First-principles data

Task: estimate the PET-OMat-S (machine-learned potential) result for Zn3Sn3As4 (space group P-42m) (0.5 GPa).
Answer: cell volume per atom 26 Å^3/atom

Task: estimate the r²SCAN result for Ca2SrP2O8 (space group R-3m) (+2.4% uniaxial strain along [0001]).
Answer: cell volume per atom 12 Å^3/atom

Q: What does PET-OMat-S (machine-learned potential) give for Ruddlesden-Popper MnSr2O4 (-1% uniaxial deformation along [110])?
A: The cell volume per atom is 13 Å^3/atom.
As measured, unstrained MnSr2O4 (I4/mmm) has a volume of 12.80 Å³/atom (diffraction).

Task: estimate the r²SCAN result for zircon-type YAsO4 (space group I41/amd).
Answer: cell volume per atom 13 Å^3/atom
In the lab, it shows a volume of 12.40 Å³/atom (diffraction).

Q: What does PBE+D3(BJ) give for tetradymite-type Sb2SeTe2 (space group R-3m)?
A: The cell volume per atom is 30 Å^3/atom.
Experiment gives Sb2SeTe2 (R-3m) a volume of 30.32 Å³/atom (302 K, diffraction).

Task: estimate the r²SCAN result for MoPbS4 (space group Cmmm).
Answer: cell volume per atom 23 Å^3/atom

Q: What does PET-OMat-S (machine-learned potential) give for Cu4Ni2Pt (space group R3m) (-1% uniaxial deformation along [0001])?
A: The cell volume per atom is 12 Å^3/atom.

Q: What does MACE-MPA-0 (machine-learned potential) give for CoTiGe (space group P-62m) (under biaxial strain of +1.5% in the (0001) plane)?
A: The cell volume per atom is 14 Å^3/atom.